DFT results

[Tersoff (force field)] zinc-blende SiGe (space group F-43m), +1% uniaxial strain along [111] (remark: without LO-TO splitting): top zone-centre optical mode = 445 1/cm [lab value: Si0.5Ge0.5 (diamond-type random alloy, Fd-3m): highest zone-centre phonon 490 cm⁻¹ (film, 300 K, Raman scattering)]
[SevenNet-0 (machine-learned potential)] Nb3MoO8 (space group C222) (remark: doubtful: it relaxed to a cell whose proportions differ from the given one's by over 8%; without LO-TO splitting): top zone-centre optical mode = 571 1/cm
[PBEsol] PtRh (space group R-3m, rhombohedral), (0001)-plane biaxial strain: -0.8% (remark: without LO-TO splitting): top zone-centre optical mode = 233 1/cm
[PBEsol+U] ScMg (space group Pm-3m, cubic), at the lattice parameters of MgEr (remark: without LO-TO splitting): top zone-centre optical mode = 219 1/cm
[SevenNet-0+D3(BJ) (machine-learned potential)] ordered LaGa0.5Al0.5O3 (space group R-3, rhombohedral) (remark: without LO-TO splitting): top zone-centre optical mode = 714 1/cm
[PBE] cotunnite hafnium oxide, +2% biaxial strain parallel to (010), zero out-of-plane strain (remark: without LO-TO splitting): top zone-centre optical mode = 652 1/cm [lab value: unstrained HfO2 (P21/c): highest zone-centre phonon 773 cm⁻¹ (Raman scattering)]
[vdW-DF-C09] 2H-aluminum phosphide (remark: without LO-TO splitting): top zone-centre optical mode = 435 1/cm
[PBE] tin disulfide, isolated sheet (remark: without LO-TO splitting): top zone-centre optical mode = 346 1/cm
[PET-OMAD-S (machine-learned potential)] InSc2Y3N6 (space group P3m1, trigonal) (remark: without LO-TO splitting): top zone-centre optical mode = 598 1/cm
[PBE] ZrS2, sheet, +1% biaxial strain in its plane (remark: without LO-TO splitting): top zone-centre optical mode = 326 1/cm
[PBE+D3(BJ)] Ta2NiS5 (space group Cmcm), +1% biaxial strain in the (010) plane, other dimensions held (remark: without LO-TO splitting): top zone-centre optical mode = 393 1/cm [lab value: Ta2NiS5 (Cmcm): highest zone-centre phonon 393 cm⁻¹ (the highest Raman-active mode, by Raman scattering, on a single crystal)]
[PBEsol] double hexagonal close-packed magnesium (remark: without LO-TO splitting): top zone-centre optical mode = 254 1/cm [lab value: Mg (hcp, P63/mmc): highest zone-centre phonon 7.23 THz (290 K, Γ3+ mode, from force-constant fit to measured phonon data)]
[SevenNet-l3i5 (machine-learned potential)] Nb2WZrHfN5 (space group Imm2, orthorhombic) (remark: without LO-TO splitting): top zone-centre optical mode = 531 1/cm
[PET-OMAD-S+D3(BJ) (machine-learned potential)] ordered CuInS1.5Se0.5 (space group C2, monoclinic), uniaxial strain ∥ [010]: +1%, transverse dimensions constant (remark: without LO-TO splitting): top zone-centre optical mode = 318 1/cm
[r2SCAN] B4PN3 (space group P-43m, cubic) (remark: without LO-TO splitting): top zone-centre optical mode = 1190 1/cm
[PET-MAD-S 1.6+D3(BJ) (machine-learned potential)] ordered Ga0.75Al0.25N (space group P-43m, cubic) (remark: without LO-TO splitting): top zone-centre optical mode = 716 1/cm
[PET-OMat-S (machine-learned potential)] wurtzite aluminum antimonide, uniaxial strain ∥ [0001]: -2.25%, transverse dimensions constant (remark: without LO-TO splitting): top zone-centre optical mode = 321 1/cm [lab value: unstrained AlSb (F-43m): highest zone-centre phonon 319 cm⁻¹ (infrared reststrahlen reflectivity)]
[GFN1-xTB (tight binding)] rock-salt TiN (space group Fm-3m), -0.75% biaxial strain in the (001) plane (remark: without LO-TO splitting): top zone-centre optical mode = 302 1/cm
[EAM (force field)] NiMoTi2 (space group P4/mmm, tetragonal) (remark: without LO-TO splitting): top zone-centre optical mode = 256 1/cm
[PBE] rock-salt InN (space group Fm-3m) (remark: without LO-TO splitting): top zone-centre optical mode = 251 1/cm [lab value: InN (F-43m): highest zone-centre phonon 457 cm⁻¹ (film, Raman scattering)]
[SevenNet-0 (machine-learned potential)] ordered Cd0.5Zn0.5S0.75Se0.25 (space group P3m1, trigonal) (remark: without LO-TO splitting): top zone-centre optical mode = 299 1/cm
[PBEsol] AuAgSc2 (space group Fm-3m) (remark: without LO-TO splitting): top zone-centre optical mode = 217 1/cm
[PBEsol] D019 YAl3 (space group P63/mmc) (remark: without LO-TO splitting): top zone-centre optical mode = 331 1/cm
[PBE+D3(BJ)] ordered MoSe1.5Te0.5 (space group P3m1, trigonal), (0001)-plane biaxial strain: -0.8% (remark: without LO-TO splitting): top zone-centre optical mode = 345 1/cm
[PET-MAD-S 1.6 (machine-learned potential)] GaBBi2 (space group P3m1, trigonal) (remark: without LO-TO splitting): top zone-centre optical mode = 477 1/cm
[PBEsol] tetragonal lanthanum dicarbide (space group I4/mmm, tetragonal) (remark: without LO-TO splitting): top zone-centre optical mode = 1658 1/cm
[LDA] SbAlNP (space group R3m, rhombohedral), at the lattice parameters of GaAlNP (remark: without LO-TO splitting): top zone-centre optical mode = 654 1/cm
[MACE-MPA-0 (machine-learned potential)] Ga2Fe3V3C2 (space group P-4m2, tetragonal) (remark: without LO-TO splitting): top zone-centre optical mode = 641 1/cm
[PBE] ZnMg2O3 (space group P-3m1, trigonal), +1% [0001] uniaxial strain (remark: without LO-TO splitting): top zone-centre optical mode = 597 1/cm
[Tersoff (force field)] ordered Ge0.25Si0.75 (space group R3m, rhombohedral), (0001)-plane biaxial strain: -0.75% (remark: without LO-TO splitting): top zone-centre optical mode = 527 1/cm [lab value: Ge0.25Si0.75 (diamond-type random alloy, Fd-3m): highest zone-centre phonon 502 cm⁻¹ (film, 300 K, Raman scattering)]
[PBEsol] SrLi4Se2I2 (space group P4/mmm, tetragonal) (remark: without LO-TO splitting): top zone-centre optical mode = 417 1/cm
[LDA] RbCdSb (space group P4/nmm), +2.4% biaxial strain in the (001) plane (remark: without LO-TO splitting): top zone-centre optical mode = 143 1/cm